First-principles data

Compound; Symmetry; Case; Functional; Remark; Highest-frequency Γ mode without LO–TO splitting [cm⁻¹]; expt.
TiV2C2; Immm, #71; -; SevenNet-l3i5 (machine-learned potential); without LO-TO splitting; 676; -
CS2; Cmce; at 3 GPa; LDA; without LO-TO splitting; 1545; CS2 (Cmce) at ambient pressure: highest zone-centre phonon 1530 cm⁻¹ (ATR infrared)
Y2C electride; R-3m, #166; (0001) in-plane biaxial strain of -1.6%; GGA-PBEsol; without LO-TO splitting; 416; -
MoOBr2I2; C2/m, #12; (001) in-plane biaxial strain of +1.5%; r2SCAN+rVV10; without LO-TO splitting; 425; -
W4Si3Ge5; Imm2; at 10 GPa; r²SCAN; without LO-TO splitting; 392; -
Au2AgSn; Pm, #6; -; MACE-MPA-0 (machine-learned potential); "doubtful; without LO-TO splitting"; 132; -
MgAsPN4; Cc, #9; -; GGA-PBEsol; without LO-TO splitting; 1060; -
HfCl3Br; Pmn2_1, #31; -; optB88-vdW; without LO-TO splitting; 387; -
SrAgF4; I4/mcm, #140; -; GGA-PBEsol; without LO-TO splitting; 427; -
W2ZnO4; Fd-3m, #227; -; r²SCAN; without LO-TO splitting; 757; -
LuCuSn; P63/mmc; -; PET-OMAD-S (machine-learned potential); without LO-TO splitting; 198; -
InGe2NbO8; I-4m2, #119; -; GGA-PBEsol; without LO-TO splitting; 880; -
SiGe7; P-4m2; -; GGA-PBEsol; without LO-TO splitting; 389; -
ZnRhF6; R-3, #148; (0001) in-plane biaxial strain of +0.8%; GGA-PBEsol; without LO-TO splitting; 598; -
Au2CdI4; I-42m, #121; lattice parameters set to Ag2CdI4 values; B3LYP+SOC; without LO-TO splitting; 122; -
Lu2C3N6; C2/m, #12; -; r²SCAN; without LO-TO splitting; 2145; Lu2C3N6 (R-3c): highest zone-centre phonon 2080 cm⁻¹ (infrared)
NbCuNi6; Cmmm, #65; (001) in-plane biaxial strain of -2%; r²SCAN; without LO-TO splitting; 297; -
NaNbF6; Fm-3m, #225; -; HSE06; without LO-TO splitting; 699; -
InCu4Sn; F-43m, #216; -; HSEsol; without LO-TO splitting; 282; -
BClBrI; P21/m; at 1 GPa; r2SCAN+D3(BJ); without LO-TO splitting; 881; -
Zn5S2SeTe2; R3m; -; GGA-PBEsol; without LO-TO splitting; 324; -
HgCd3O4; Pmmm; +3% uniaxial strain along [010]; PET-OMat-S (machine-learned potential); without LO-TO splitting; 382; -
B2 PdCu; -; (111) in-plane biaxial strain of -1%; r²SCAN; without LO-TO splitting; 225; -
La5Ag; P4/mmm, #123; +3% biaxial strain in (110), no Poisson relaxation; HSE06; without LO-TO splitting; 89; -